{"compound": "trigonal C1 Ga1 Sn1 V1", "space_group": "P3m1", "method": "PBE", "unit cell dimension a [angstrom]": 3.298, "c lattice constant [angstrom]": 7.349, "density [g cm⁻³]": 6.031, "average nearest-neighbor distance ⟨d_NN⟩ [angstrom]": 2.100}
{"compound": "SnGeSi2O8", "space_group": "Pm", "system": "+1.6% uniaxial strain along [001]", "method": "r²SCAN", "unit cell dimension a [angstrom]": 4.322, "lattice constant b [angstrom]": 2.854, "c lattice constant [angstrom]": 9.004, "density [g cm⁻³]": 5.614, "average nearest-neighbor distance ⟨d_NN⟩ [angstrom]": 1.835, "minimum first-shell coordination distance d_min of Sn [angstrom]": 1.988}
{"compound": "monoclinic S1 Se1 Sn1", "space_group": "Cc", "system": "uniaxial strain ε = +0.8% along [010]", "method": "r²SCAN", "unit cell dimension a [angstrom]": 8.493, "lattice constant b [angstrom]": 8.600, "c lattice constant [angstrom]": 6.526, "density [g cm⁻³]": 4.121, "average nearest-neighbor distance ⟨d_NN⟩ [angstrom]": 2.458, "minimum first-shell coordination distance d_min of Se [angstrom]": 2.539}
{"compound": "hexagonal Co3 Sc2 Si1", "space_group": "P6₃/mmc", "experimental value": "a = 4.945, c = 7.91 Å (diffraction)", "method": "PBE", "unit cell dimension a [angstrom]": 5.018, "c lattice constant [angstrom]": 7.480}
{"compound": "tetragonal Mo1 O9 W2", "space_group": "P4/mmm", "method": "PBE", "unit cell dimension a [angstrom]": 3.830, "c lattice constant [angstrom]": 11.49, "density [g cm⁻³]": 5.989, "average nearest-neighbor distance ⟨d_NN⟩ [angstrom]": 1.914}
{"compound": "orthorhombic Br1 P1 Sn2", "space_group": "Amm2", "system": "under 1.5 GPa pressure", "method": "rVV10", "unit cell dimension a [angstrom]": 4.227, "lattice constant b [angstrom]": 4.303, "c lattice constant [angstrom]": 11.92, "density [g cm⁻³]": 5.334, "average nearest-neighbor distance ⟨d_NN⟩ [angstrom]": 2.777, "mean distance between the P site and its first-shell neighbors [angstrom]": 2.523}
{"compound": "cinnabar mercury telluride", "system": "uniaxial strain ε = -2.25% along [11̄00]", "experimental value": "unstrained HgTe (F-43m): density = 8.17 g/cm³", "method": "PBEsol", "unit cell dimension a [angstrom]": 4.443, "c lattice constant [angstrom]": 10.25, "density [g cm⁻³]": 9.199, "average nearest-neighbor distance ⟨d_NN⟩ [angstrom]": 2.746, "minimum first-shell coordination distance d_min of Hg [angstrom]": 2.745, "largest Hg–ligand distance in the first coordination shell [angstrom]": 3.119}
{"compound": "monoclinic Al1 In2 O6 Sc1", "space_group": "Cm", "system": "uniaxial strain ε = -3% along [100]", "method": "PBE", "unit cell dimension a [angstrom]": 11.37, "lattice constant b [angstrom]": 3.192, "c lattice constant [angstrom]": 6.898, "density [g cm⁻³]": 5.431, "average nearest-neighbor distance ⟨d_NN⟩ [angstrom]": 1.990, "minimum first-shell coordination distance d_min of Al [angstrom]": 1.811}
{"compound": "monoclinic Al1 N3 Sc1 Y1", "space_group": "C2/m", "method": "r²SCAN", "unit cell dimension a [angstrom]": 10.64, "lattice constant b [angstrom]": 3.251, "c lattice constant [angstrom]": 8.867, "density [g cm⁻³]": 4.812, "average nearest-neighbor distance ⟨d_NN⟩ [angstrom]": 2.095, "conventional unit cell angle β [degrees]": 114.1}
{"compound": "trigonal Hf2 O6 Zr1", "space_group": "P3̄m1", "system": "under 5 GPa pressure", "method": "PBEsol", "unit cell dimension a [angstrom]": 3.549, "c lattice constant [angstrom]": 8.695, "density [g cm⁻³]": 9.527, "average nearest-neighbor distance ⟨d_NN⟩ [angstrom]": 2.170, "minimum first-shell coordination distance d_min of Zr [angstrom]": 2.177, "largest Zr–ligand distance in the first coordination shell [angstrom]": 2.185}
{"compound": "orthorhombic As1 Nb1 P1 Ta1", "space_group": "Pmm2", "system": "uniaxial strain ε = -0.8% along [010]", "method": "PBEsol", "unit cell dimension a [angstrom]": 3.364, "lattice constant b [angstrom]": 3.369, "c lattice constant [angstrom]": 11.49, "density [g cm⁻³]": 9.687, "average nearest-neighbor distance ⟨d_NN⟩ [angstrom]": 2.539, "minimum first-shell coordination distance d_min of P [angstrom]": 2.513}
{"compound": "orthorhombic zirconia (ZrO₂)", "space_group": "Pca2₁", "system": "uniaxial strain ε = -1.5% along [010]", "experimental value": "ZrO2 (Pca21): a = 5.26, b = 5.068, c = 5.077 Å (diffraction, on the paper's own axes); unstrained ZrO2 (phase not stated): density = 5.76 g/cm³", "method": "PBE", "unit cell dimension a [angstrom]": 5.351, "lattice constant b [angstrom]": 5.026, "c lattice constant [angstrom]": 5.151, "density [g cm⁻³]": 5.909, "average nearest-neighbor distance ⟨d_NN⟩ [angstrom]": 2.069, "minimum first-shell coordination distance d_min of Zr [angstrom]": 2.036}
{"compound": "trigonal Mo2 Re1 S8 W1", "space_group": "P3m1", "system": "biaxially strained by +3.6% in the (0001) plane", "method": "PBE+D3(BJ)", "unit cell dimension a [angstrom]": 3.262, "c lattice constant [angstrom]": 23.69, "density [g cm⁻³]": 6.226, "average nearest-neighbor distance ⟨d_NN⟩ [angstrom]": 2.417, "minimum first-shell coordination distance d_min of Mo [angstrom]": 2.424, "largest Mo–ligand distance in the first coordination shell [angstrom]": 2.425}
{"compound": "Au4PbSnP4", "space_group": "Amm2", "system": "at 2 GPa", "method": "PBE", "unit cell dimension a [angstrom]": 11.27, "lattice constant b [angstrom]": 3.237, "c lattice constant [angstrom]": 11.45, "density [g cm⁻³]": 9.846, "average nearest-neighbor distance ⟨d_NN⟩ [angstrom]": 2.396, "minimum first-shell coordination distance d_min of Sn [angstrom]": 2.856}
{"compound": "tetragonal Cd7 Si1", "space_group": "P4/mmm", "method": "PBEsol", "remark": "doubtful: the k-mesh, or the interpolation on it, may be too coarse", "unit cell dimension a [angstrom]": 4.325, "c lattice constant [angstrom]": 8.758, "average nearest-neighbor distance ⟨d_NN⟩ [angstrom]": 3.054, "minimum first-shell coordination distance d_min of Si [angstrom]": 3.053, "largest Si–ligand distance in the first coordination shell [angstrom]": 3.058}
{"compound": "MnZnAl4Te8", "space_group": "C2", "system": "+0.5% biaxial strain in the (001) plane", "method": "PBEsol", "unit cell dimension a [angstrom]": 13.53, "lattice constant b [angstrom]": 5.920, "c lattice constant [angstrom]": 11.72, "density [g cm⁻³]": 4.910, "average nearest-neighbor distance ⟨d_NN⟩ [angstrom]": 2.643, "minimum first-shell coordination distance d_min of Mn [angstrom]": 2.676}